Simulation summary

In experiments on Bi4O7 (P-1), the band gap is 1.82 eV (powder, UV-vis diffuse reflectance). Within HSEsol, Bi4O7 in P-1 is found to have a calculated Eg^dir of 2.50 eV, a ρ of 9.45 g cm⁻³ and a formation energy ΔEcp relative to the most competing phases of -13 meV/atom.
tetragonal LiSrTaF₈ in I4̄ (spin-unpolarized) was studied in r2SCAN+U, where its calculated Eg^dir equals 5.73 eV.
Experimentally, BaGeO3 (hexagonal) has a density of 4.73 g/cm³. Within HSE06, pseudowollastonite-type BaGeO₃ in C2/c is found to have a calculated Eg^dir of 5.47 eV, a ρ of 4.67 g cm⁻³ and a formation energy ΔEcp relative to the most competing phases of -57 meV/atom.
cubic RhSbS in P2₁3 was studied in HSE06, where its calculated Eg^dir equals 1.84 eV.